DFT results

Ra₂SrCaBr₈ (space group C2/m, No. 12), +2% uniaxial strain along [010] | DFT-r2SCAN | atomic volume: 36.7 A^3/atom
ferroelectric LiNbO3 (space group R3c), +0.5% biaxial strain in the (0001) plane | r²SCAN+rVV10 | atomic volume: 10.5 A^3/atom [experimental value: unstrained LiNbO3 (R3c): volume = 10.62 Å³/atom (293 K, diffraction)]
wurtzite zinc sulfide | PET-OMat-S (machine-learned potential) | atomic volume: 20.2 A^3/atom [experimental value: volume = 19.81 Å³/atom (diffraction)]
PbSn₅Se₆ (space group C2/m, No. 12) | PBE0 | atomic volume: 27.4 A^3/atom
C49 zirconium disilicide, at 6 GPa | DFT-HSE06 | atomic volume: 15.9 A^3/atom [experimental value: ZrSi2 (Cmcm) at ambient pressure: volume = 16.79 Å³/atom (diffraction)]
CaTe2 (space group I4/mcm) | DFT-r2SCAN | atomic volume: 31.7 A^3/atom
TaSbO₅ (space group P4/n, No. 85) | DFT-HSE06 | atomic volume: 13.7 A^3/atom
SrPbTe₂ (space group R-3m, No. 166) | DFT-r2SCAN | atomic volume: 36.6 A^3/atom